Simulation summary

Q: What does r²SCAN give for tetragonal MgFeGe (P4/nmm)?
A: The ΔHf is -0.2 eV atom⁻¹.

Task: estimate the the study of doping limits (r2SCAN, against HSE06's band edges) result for SrGeO3 (Pm-3m).
Answer: n-type pinning energy below the CBM -1.67 eV and lowest Fermi level attainable by p-type doping, referenced to the VBM 0.94 eV

Q: What does RPBE give for MnP-type platinum monogermanide (reactions: hydrogen, pH: 0)?
A: The RPBE limiting potential for the hydrogen evolution reaction is -0.21 V and the ΔG_H* (RPBE) is 0.21 eV.

Task: estimate the HSE result for SnWO4 (Pnna).
Answer: calculated electronic band gap 2.1 eV
As measured, it has a band gap of 1.7 eV (α, orthorhombic).

Q: What does r2SCAN, against HSE06's band edges give for Naᵢ in hexagonal Ca₃SbBO₃ (P6₃/mmc)?
A: The donor ionization energy is 0.28 eV, the deepest defect level measured from the nearest band edge is 0.28 eV and the EA − EV is 2.78 eV.

Q: What does r²SCAN give for a (110) slab of enargite (Cu₃AsS₄)?
A: The surface formation energy is 0.3 J/m².

Q: What does G0W0@HSE06 with spin-orbit coupling give for orthorhombic Hg₂BeTe₃ (Cmc2₁) (start: HSE06)?
A: The calculated electronic band gap is 1.3 eV.

Q: What does r²SCAN give for triclinic Tl₂SiSe₃ (P1̄)?
A: The magnetic moment per atom is 0.0 μ_B/atom.

Q: What does r²SCAN give for triclinic Na₅H₇Se₄O₁₈ (P1̄)?
A: The mean atomic volume is 12 A^3/atom.
As measured, Na5H7Se4O18 (P-1) has a volume of 11.94 Å³/atom (diffraction).

Task: estimate the r²SCAN result for tetragonal Ti₂TaTl (P4/mmm) (spin-restricted).
Answer: mean atomic volume 18 A^3/atom

Q: What does r²SCAN give for hexagonal BaPt₃Cu₂ (P6/mmm)?
A: The ΔHf is -0.6 eV atom⁻¹.

Q: What does HSE give for orthorhombic vanadium oxymonochloride (Pmmn)?
A: The calculated minimum direct energy gap is 3.11 eV.
In experiments on it, the band gap is 2.0 eV.

Task: estimate the r²SCAN result for a (110) slab of L12 YPd₃.
Answer: surface formation energy 1.6 J/m²

Q: What does DD-RSH-CAM with spin-orbit coupling give for wurtzite cadmium(II) selenide (P6₃mc)?
A: The offset of the lowest direct gap above the band gap calculated with DD-RSH-CAM is 0.00 eV.

Task: estimate the r2SCAN+rVV10 result for orthorhombic magnesium orthovanadate (Cmce).
Answer: bulk elastic modulus 123 GPa

Task: estimate the r2SCAN+U, with faces that a learned potential relaxed and DFT didn't result for triclinic nickel(II) metavanadate (P1̄).
Answer: 5 nm particle formation energy from slabs optimized with a machine learning potential rather than DFT -2.033 eV atom⁻¹

Q: What does r2SCAN+rVV10 give for a (210) slab of orthorhombic ordered Hg₀.₇₅Cd₀.₂₅Se (Pmn2₁)?
A: The surface formation energy is 0.3 J/m².

Task: estimate the r²SCAN result for CuAu-ordered In₀.₅Ga₀.₅Sb.
Answer: G 27 GPa and Young's modulus E 69 GPa

Q: What does HSE give for monoclinic potassium gallium sulfate (C2/m)?
A: The calculated electronic band gap is 6.8 eV.

Q: What does r²SCAN give for the (11-20) surface of Ga3SiCN3 (P3m1)?
A: The ionization potential (IP) is 5.4 eV.

Task: estimate the r2SCAN+U result for SrMo4O12 (Im-3m).
Answer: bulk elastic modulus 224 GPa

Task: estimate the r²SCAN result for a neutral N vacancy in ErTa2N4 (Cmcm) (remark: 4f moments left out).
Answer: M_tot(with vacancy) − M_tot(pristine) 0.00 Bohr magnetons

Q: What does r2SCAN+rVV10 give for monoclinic Sn₃S₄ (P2₁/c)?
A: The calculated density is 4.75 g/cm3, the energy above the lowest-energy combination of other phases is 120 meV per atom and the atomisation energy per atom is 3.65 eV atom⁻¹.

Task: estimate the HSE result for cubic barium indium niobate (Fm3̄m).
Answer: calculated minimum direct energy gap 5.17 eV

Task: estimate the r²SCAN result for the (01-15) surface of Ba3LaO4 (R-3m).
Answer: surface formation energy 0.5 J/m²

Task: estimate the a calculation of effective masses (r2SCAN on HSE06's structure, without spin-orbit coupling) result for Zn3Al2Se6 (C2).
Answer: m*_DOS,e 0.18 mₑ, valence-band DOS effective mass 5.73 mₑ, average effective mass of holes 1.91 mₑ, smallest vertical gap to the next band up among states near the conduction band edge 0.79 eV, lightest principal electron mass 0.18 mₑ and heaviest principal electron mass 0.19 mₑ

Task: estimate the RPA on RPBE's orbitals, for r2SCAN's lowest face result for stishovite (silicon(IV) oxide) (P4₂/mnm).
Answer: RPA surface energy 1.37 J/m²

Task: estimate the r2SCAN+rVV10 result for Ti3AlC (Pm-3m).
Answer: calculated density 4.21 g/cm3, energy above the lowest-energy combination of other phases -8 meV per atom, atomisation energy per atom 5.91 eV atom⁻¹ and density of states at the Fermi level 0.52 per eV per atom

Q: What does r2SCAN+rVV10 give for BiSe2 (C2/m)?
A: The bulk elastic modulus is 32 GPa.

Task: estimate the HSE result for tetragonal Nb₃Sb₂Te₅ (P4₂/mnm).
Answer: calculated minimum direct energy gap 1.46 eV and calculated SOC-corrected band gap 1.17 eV

Task: estimate the r2SCAN+rVV10 result for rhombohedral TiSn(BO₃)₂ (R3̄).
Answer: mean atomic volume 11 A^3/atom

Q: What does r²SCAN give for orthorhombic CaYb₂O₄ (Pnma)?
A: The calculated density is 8.08 g/cm3, the energy above the lowest-energy combination of other phases is 40 meV per atom and the atomisation energy per atom is 5.86 eV atom⁻¹.
As measured, it has a density of 7.97 g/cm³ (CaFe2O4 type, X-ray density, X-ray diffraction).